1. Mn3NiN (manganese nickel nitride) [P-4m2, tetragonal]: DFT (r2SCAN) net magnetic moment μ 0.00 μB per atom
2. RbO [F-43m, cubic]: WC D(E) averaged from about 0.2 eV below to about 0.2 eV above E_F 4.443 states/eV per atom, mean Fermi speed 0.690 10⁵ m/s, total-energy difference E − E_P-62m 734.8 meV per atom
3. AlCu2Ru [R-3m, rhombohedral]: PET-OMat-S (machine-learned potential) C44 32.91 GPa
4. HfRb4Se4 [P-43m, cubic]: MACE-MPA-0 (machine-learned potential) formation energy -1.25 eV/atom
5. hexagonal LaCl3 [P63/m]: DFT (PBEsol) ε(0) 9.1; vs lab value: static permittivity 9.56 (hexagonal, single crystal, along c, 82 K, IR reststrahlen reflection fit)
6. YAP (yttrium orthoaluminate): DFT (PBE) formation energy -3.30 eV/atom; vs lab value: formation enthalpy -1813.4 kJ/mol (perovskite, 298 K)
7. InLi5N2Te [P4/mmm, tetragonal]: DFT-LDA lowest q = 0 optical phonon frequency ν_opt (minus sign if imaginary) 103.2 1/cm
8. Sn3SeTe2 [P-3m1, trigonal], (0001)-plane biaxial strain: -1.5%: PET-OMAD-S (machine-learned potential) lowest q = 0 optical phonon frequency ν_opt (minus sign if imaginary) 28.40 1/cm
9. Cr2F5 [C2/c]: DFT (PBE) cell volume per atom 13.3 Å3/atom; vs lab value: volume 12.87 Å³/atom (diffraction)
10. ZnMgO2 [P3m1, trigonal], [0001] axis strained uniaxially by +3%: HSE06@PBE theoretical energy gap 3.50 eV; vs lab value: Mg0.5Zn0.5O (alloy): band gap 4.5 eV (film, metastable solid solution)
11. NbTa2PS10 [Pmm2, orthorhombic], under an applied pressure of 1.5 GPa: DFT (r2SCAN) (remark: doubtful: the cells may differ in a second way, such as a distortion that only some of them made, so their differences needn't come from the stated change) cell volume per atom 21.5 Å3/atom
12. ZrAl3-type Pd3Mg: DFT (PBE) formation energy -0.48 eV/atom
13. Hf2Sn2Se3S5 [Cm], +3% shear strain between [010] and [100]: PBE+D3(BJ) theoretical energy gap 0.00 eV
14. NaCsHI [P4mm, tetragonal]: DFT (PBE) ε(0) 7.8
15. Ba2Fe2OS2F2 [I4/mmm]: DFT (PBEsol) (remark: doubtful) spin polarization near E_F -56.11 %
16. MoWCa2O8 [C2, monoclinic]: DFT (PBE) theoretical minimum direct band gap 3.286 eV